compound	symmetry	system	theory	remark	result	experiment
ordered Si0.75Ge0.25O2	P3m1, No. 156	-	PBE	-	formation energy -2.35 eV per atom	-
SbGaSe2Te	Cm, No. 8	-	vdW-DF2	doubtful	density of states within about 0.2 eV of the Fermi level 0.164 states/eV per atom	-
Nb2HfO6	P42/mnm	(001) surface, 9.0 Å film	PBEsol	-	surface energy 1.06 J/m²	-
In3Sb3SeTe2S6	Cm, No. 8	-	MACE-MPA-0+D3(BJ) (machine-learned potential)	-	formation energy -0.42 eV per atom	-
discandium trisulfide (Sc2S3)	C2/m, No. 12	(010) face, 21.9 Å thick	r2SCAN+rVV10	-	ionization potential 5.68 eV	-
θ-aluminum(III) oxide (100) surface	-	17.4 Å thick	rigid-ion Morse (force field)	-	surface energy 1.73 J/m²	Al2O3 (phase not stated): mean surface energy = 0.905 J/m² (face)
disodium acetylide (NaC)	I4_1/acd, No. 142	(110) face, 4.8 Å thick	PBE	-	electron affinity 0.94 eV	-
GaIn2As3 (11-20) surface	P3m1, No. 156	8.5 Å thick	PBE	-	ionization potential 4.94 eV	-
Ca2Cl3Br	P-6m2	(11-20) surface, 9.4 Å film	revPBE+D3(BJ)	doubtful: it includes the strain energy of another functional's geometry	surface energy 0.19 J/m²	-
CsCl-type HgLi	-	neutral vacancy on the Hg sublattice, supercell of 32 atoms, under lithium-rich conditions	r²SCAN	-	formation energy 0.13 eV	-
brookite TiO2	Pbca	(010) surface, 13.8 Å film	PBEsol	-	electron affinity 5.49 eV	TiO2 (rutile, P42/mnm): electron affinity = 4 eV (single crystal, derived from Au barrier height, assuming effective mass 9 m0, Au Schottky barrier)
zinc-blende aluminum monophosphide (110) surface	F-43m, No. 216	5.8 Å thick	r2SCAN+rVV10	-	ionization potential 5.78 eV	-
ordered TiSi0.5Ge0.5 (010) surface	P-6m2, No. 187	7.0 Å thick	PET-OMat-S (machine-learned potential)	-	surface energy 1.37 J/m²	-
Rh2NdSi2 (100) surface	I4/mmm, No. 139	6.0 Å thick	PBEsol	-	density of states within about 0.2 eV of the Fermi level 0.657 states/eV per atom	-
2H-copper indium oxide	-	neutral vacancy on the Cu sublattice, 32 atoms per supercell, pure elements as reference	SevenNet-0 (machine-learned potential)	-	formation energy 1.01 eV	-
Si5Ge7N16	P1	neutral N vacancy (site 16 of 16), 28-atom cell, from the pure elements	SCAN	doubtful: it includes the strain energy of another functional's geometry	formation energy 4.14 eV	-
trigermanium tetranitride (Ge3N4)	-	(0001)-cut slab, around 8 angstroms thick, outermost nitrogen swapped out for phosphorus	PBEsol	-	electron affinity 4.83 eV	-
HfB2	P-3m1	Y substituting for Hf, 1 in 18	r²SCAN	-	substitution energy 1.32 eV	-
Cr2In	I4/mmm	-	LDA	-	density of states within about 0.2 eV of the Fermi level 0.932 states/eV per atom; mean Fermi velocity 2.818 10⁵ m/s	-
rock-salt zirconium(III) nitride (110) surface	Fm-3m, No. 225	11.4 Å thick	rev-vdW-DF2	doubtful: it includes the strain energy of another functional's geometry	surface energy 2.95 J/m²	-
LiAsSe2	C2/m, No. 12	-	HSE06+D3(BJ)	doubtful: the k-points may have missed a band edge, or a crossing of bands	calculated smallest direct gap 0.328 eV	LiAsSe2 (Cc): band gap = 1.11 eV (powder)
ordered MoTaS3.5Se0.5	P3m1, No. 156	neutral vacancy on the Mo sublattice (site 2 of 2), 36-site supercell	LDA	-	density of states within about 0.4 eV of the Fermi level 0.408 states/eV per atom	-
SnGe2Si9	P31m	-	PBEsol	-	longitudinal speed of sound in a polycrystal 6.843 km/s; transverse speed of sound in a polycrystal 4.044 km/s; elastic Debye temperature 480.3 K	-
Sb2STe2	R3m	Se substituting for S, 1 in 7	LDA	doubtful: it includes the strain energy of another functional's geometry	substitution energy 0.07 eV	-